Calculated properties

According to r²SCAN, ordered Ga0.5Al0.5N (space group R3m, #160) (+1% [11-20] uniaxial strain) has a computed smallest direct gap of 3.128 eV.

At the PET-OMAD-S (machine-learned potential) level, GeHf3O8 (space group P2/m, #10) (remark: without LO-TO splitting) shows a top optical phonon of 781 cm⁻¹.

According to PET-OMat-S+D3(BJ) (machine-learned potential), zinc sulfide (space group P3m1, #156) has a volume of 19.5 Å³ per atom. In the lab, ZnS (8-layer polytype, P63mc) shows a volume of 19.71 Å³/atom (diffraction).

At the r2SCAN+D3(BJ)-ATM level, Cd2Zn3S3Se2 (space group Imm2, #44) ((010)-plane biaxial strain: +1%) shows an energy relative to the unstrained cell of 1.640 meV/atom and a mean in-plane stress, positive in tension of 1.151 GPa.

According to vdW-DF3-opt1, CaCu2P4 (space group I4/mmm, #139) has a volume of 17.8 Å³ per atom.

According to r²SCAN, BaRhCu2 (space group R3m, #160) has a volume of 21.8 Å³ per atom.

According to Stillinger-Weber (force field), CdZn3SeTe3 (space group Amm2) has a volume of 28.2 Å³ per atom.

At the HSE level, IrWO5 (space group I4mm, #107) (remark: doubtful; without LO-TO splitting) shows a top optical phonon of 1038 cm⁻¹.

According to HISS, ordered Sn1.5Si1.5Pb (space group Amm2, #38) has a lowest optical phonon at the zone centre (negative if imaginary) of 28.77 cm⁻¹.

According to LDA, TaB (space group Cmcm) has a density of states within about 0.2 eV of the Fermi level of 0.209 states/eV per atom and a mean Fermi velocity of 6.733 10⁵ m/s.

At the HISS level, AuSeH (space group P-1, #2) shows a computed band gap of 0.55 eV.

According to LDA, BaNi2Cd (space group R-3m, #166) has a volume of 21.3 Å³ per atom.